Computed values

* tetragonal La$_{2}$MgGe$_{2}$ (P4/mbm): GGA-PBEsol enthalpy of formation -0.79 eV per atom
* monoclinic CoIrSi (Pm): r2SCAN+rVV10 (remark: doubtful) volume per atom 12.2 Å^3/atom
* orthorhombic SnAg$_{6}$Sb (Pmm2): LAK density of states N(E) averaged over approximately E$_{F}$ ± 0.2 eV 0.202 states/eV per atom
* rhombohedral Ge$_{2}$Sc$_{2}$Te$_{5}$ (R3m): rev-vdW-DF2 enthalpy of formation -0.70 eV per atom
* L12 PtFe$_{3}$ (Pm$\bar{3}$m): GGA-PBEsol volume per atom 12.4 Å^3/atom; vs lab value: volume = 14.49 Å³/atom (diffraction)
* orthorhombic ZnCdSSe (Pmm2), +1.6% uniaxial strain along [001]: r2SCANh calculated bandgap energy 1.91 eV; vs lab value: Cd0.5Zn0.5S0.5Se0.5 (wurtzite, P63mc): band gap = 2.43 eV (film, 300 K, optical transmission)
* CoPtAl (F-43m): LAK volume per atom 16.7 Å^3/atom
* orthorhombic Co$_{5}$Fe$_{3}$B$_{4}$ (Amm2): PET-OMat-S (machine-learned potential) enthalpy of formation -0.28 eV per atom
* orthorhombic NbTiCa$_{2}$O$_{6}$ (Pmm2): SevenNet-0 (machine-learned potential) bulk modulus 128 GPa
* wurtzite SiGe (P63mc): SevenNet-l3i5 (machine-learned potential) stiffness matrix element C44 34.24 GPa, ν (Hill average) 0.273, calculated Vickers hardness (empirical relation) 5.816 GPa, longitudinal sound velocity v$_{l}$ (polycrystalline) 5.686 km s⁻¹, aggregate shear-wave velocity V$_{S}$ 3.178 km s⁻¹, θ$_{D}$ from the mean sound velocity 376.3 K
* trigonal GaInN$_{2}$ (P3m1), -2% uniaxial strain along [11-20]: PBE+D3 calculated bandgap energy 0.17 eV; vs lab value: In0.5Ga0.5N (alloy, wurtzite, P63mc): band gap = 1.75 eV (film, 295 K, optical absorption)
* orthorhombic Ni$_{2}$CoSi$_{6}$ (Immm), at 10 GPa: r²SCAN density of states N(E) averaged over approximately E$_{F}$ ± 0.2 eV 0.114 states/eV per atom